Sr2Sc2Bi2S in I4/mmm / PET-MAD-S 1.6 (machine-learned potential) / volume per atom: 29.5 Å³ per atom
KBr3 in R-3m / HSE06 / volume per atom: 48.2 Å³ per atom
Ta3TiC2Sn2 in P3m1 / PET-OMat-S (machine-learned potential) / volume per atom: 15.6 Å³ per atom
hafnium zirconium palladium silicide Hf2ZrPd4Si4 in Immm / PBEsol / volume per atom: 15.7 Å³ per atom
radium zirconium oxide Ra2ZrO4 in I4/mmm / PBEsol / volume per atom: 17.5 Å³ per atom
intermetallic ScHfZrZn3 in I4/mmm / PET-MAD-S 1.6 (machine-learned potential) / volume per atom: 18.2 Å³ per atom
anti-B-sesquioxide-type Mg3N2 in C2/m / r2SCAN / volume per atom: 11.5 Å³ per atom
copper oxide Cu2O in Cmcm / r2SCAN+rVV10 / volume per atom: 12.8 Å³ per atom; vs measured: Cu2O (Pn-3m): volume = 12.97 Å³/atom (diffraction)